compound & symmetry & system & functional & remark & calculated band gap E$_g$ [eV] & observed \\
\hline
cadmium hexafluorozirconate & P-31c, #163 & -1% biaxial strain in the (0001) plane & HSE06 & - & 8.09 & - \\
V3PO7 & R3m & spins up-up-down & PBE0 & doubtful & 3.72 & - \\
Ge$_2$Zn$_2$SeTe$_3$ & P3m1, #156 & - & LDA & doubtful: the gap is so narrow that the bands may be crossed or inverted & 0.02 & - \\
B2PSb & I-42d & on the lattice of B2PAs & HSE06 & - & 1.51 & - \\
RhNaS$_2$ & R-3m, #166 & - & GW (G0W0@r2SCAN) & - & 1.74 & - \\
La2Sc4Sb2S & Cm & on the lattice of La2Sc4As2S & r2SCAN+D3(BJ) & - & 0.00 & - \\
La3IrNi2Pb3 & P-62m & -2.25% biaxial strain in the (0001) plane & LAK & - & 0.00 & - \\
YLa$_5$Sb$_6$ & C2/m, #12 & - & HSE06 & - & 0.00 & - \\
Hg$_5$Pb$_3$S$_8$ & P3m1, #156 & - & CAM-B3LYP & - & 3.47 & - \\
Co$_4$Ir$_3$ & R3m, #160 & +2% uniaxial strain along [1-100], other dimensions held & HSE06 & - & 0.00 & - \\
barium dititanate & Pnma, #62 & +1.5% biaxial strain in the (100) plane & GW (G0W0@r2SCAN) & - & 4.78 & BaTi2O5 (C2): optical gap 3.4 eV (roughly, at an unstated temperature, from the optical absorption edge, on a single crystal) \\
InFe$_7$N$_2$ & Fm-3m, #225 & -0.75% biaxial strain in the (001) plane & HSE06 & - & 0.00 & - \\